Calculated properties

W₃O₅ [P3̄m1] by r²SCAN → largest atomic moment 0.25 μB, magnetisation 0.00 T
Pt₂Ga₂Te₅ [Pm] by r²SCAN+rVV10 → volume 27.8 Å³/atom
Ni₂MoSe₅ [P3̄m1] by r²SCAN+rVV10 → density 6.75 g/cm³, energy above competing phases 168 meV/atom, cohesive energy 4.01 eV/atom, states at Fermi level 0.44 per eV per atom
Pd₂Si [P6̄2m] by r²SCAN → energy of formation -0.68 eV/atom; vs experimental value: formation enthalpy = -240 kJ/mol (298 K)
La₂YCuO₅ [P2₁/m] by r²SCAN → volume 16.2 Å³/atom
CsInSiO₄ [C222₁] by r²SCANh → computed band gap 4.32 eV
LaPaB₈ [P4₂/mnm] by PBEsol → energy of formation -0.59 eV/atom
YPSe₃ [P2₁/c] by r²SCAN+rVV10 → net moment 0.00 μB/atom
Nd3Co11B4 [P6/mmm] by r²SCAN (remark: 4f moments left out) → net moment 0.55 μB/atom; vs experimental value: saturation moment per atom = 0.6778 μB (experimental value quoted from Kowalczyk and Jezierski)
Ba₄Ni₂O₇ [C2/m] by r²SCAN → net moment 0.08 μB/atom
Cs₂UO₄ [I4/mmm] by HSE06 → computed least direct gap 3.89 eV, density 6.43 g/cm³, energy above competing phases -78 meV/atom; vs experimental value: density = 6.6 g/cm³ (tetragonal, 298 K)
Rh₃V₂O₁₀ [P4₂/mnm], double counting: following, bands: pbesol, kelvin: 600 by PBEsol+DMFT at 600 K, paramagnetic → paramagnet's gap by DMFT 0.0 eV, paramagnet's largest lasting local moment along one axis by DMFT 0.46 μB, largest instantaneous local moment along one axis by DMFT 1.38 μB